Ga7AsSb6 (space group I-4m2)
functional: PET-OMAD-S (machine-learned potential)
G_Hill: 27.30 GPa
isotropic Young's modulus in the Voigt–Reuss–Hill (VRH) scheme: 69.26 GPa
C11: 91.79 GPa
C12: 20.53 GPa
C13: 37.68 GPa
C33: 73.93 GPa

orthorhombic MgV2O5 (space group Cmcm, no. 63)
functional: HSE12
maximum site-projected spin moment: 1.039 μ_B

Pd8Sn3 (space group C2/m), +1.5% uniaxial strain along [100]
functional: PET-OMAD-S (machine-learned potential)
ΔE vs. the undeformed cell: 0.732 meV per atom
uniaxial stress (+ tensile, − compressive): 0.979 GPa

monoclinic CuCl2 (space group P21/c, no. 14)
functional: rVV10
atomic volume: 21.2 Å^3/atom
experimental value: CuCl2 (C2/m): volume 21.92 Å³/atom (diffraction)

HgIrF6 (space group R-3)
functional: DFT (PBEsol)
electronic DOS in a window of about ±0.2 eV centered on the Fermi energy: 0.758 states/eV per atom
DOS spin polarization near EF: -96.66 %
G_Hill: 8.17 GPa
isotropic Young's modulus in the Voigt–Reuss–Hill (VRH) scheme: 22.28 GPa
C11: 34.01 GPa
C12: 18.14 GPa

orthorhombic NbMoSe4 (space group Amm2, no. 38)
functional: DFT-LDA
electronic DOS in a window of about ±0.4 eV centered on the Fermi energy: 0.417 states/eV per atom

trigonal NaK5P2 (space group P3m1, no. 156)
functional: DFT (r2SCAN)
electron effective mass m*: 0.17 m₀

Cs2UO2Cl4 (space group C2/m)
functional: MGGAC
theoretical minimum direct energy gap: 2.463 eV

cubic TiNi4Au (space group F-43m, no. 216), pressurized to 10 GPa
functional: CHGNet 0.3.0 (machine-learned potential)
atomic volume: 11.9 Å^3/atom

trigonal Zn3Al3Si2TaO14 (space group P321, no. 150)
functional: MACE-MPA-0 (machine-learned potential)
atomic volume: 11.1 Å^3/atom

triclinic C10H6Br2AuI4N2 (space group P-1, no. 2)
functional: r²SCAN+D3(BJ)
mass per unit volume: 3.726 g/cm3
mean distance to the closest neighbouring atom: 1.477 Å
lattice parameter a: 6.749 Å
unit cell dimension b: 8.664 Å
c lattice constant: 8.751 Å
average nearest-neighbor distance at the 2-coordinate Au site: 2.087 Å

orthorhombic Cl (space group Cmce, no. 64), pressurized to 1.5 GPa
functional: HSE06+D3
remark: without LO-TO splitting
highest optical phonon frequency at Γ: 554 1/cm
experimental value: Cl (Cmce) at ambient pressure: highest zone-centre phonon 540 cm⁻¹ (15 K, Raman spectroscopy)

tetragonal SnGeO4 (space group I-4, no. 82)
functional: CAM-B3LYP
theoretical band gap: 7.73 eV

Sn2PSe2 (space group R-3m), +0.8% uniaxial strain along [11-20]
functional: r²SCAN+D3(BJ)
atomic volume: 24.4 Å^3/atom

tetragonal TiNbSb (space group P4/nmm, no. 129)
functional: DFT (PBEsol)
minimum optical phonon frequency ω_min at the Γ point (imaginary modes negative): 102.2 1/cm

monoclinic In3GaS4 (space group Cm, no. 8), under biaxial strain of +1% in the (100) plane
functional: r²SCAN+D3(BJ)
longest In–neighbour distance in the first coordination sphere: 2.771 Å
strain component in the direction normal to (100): -0.669 %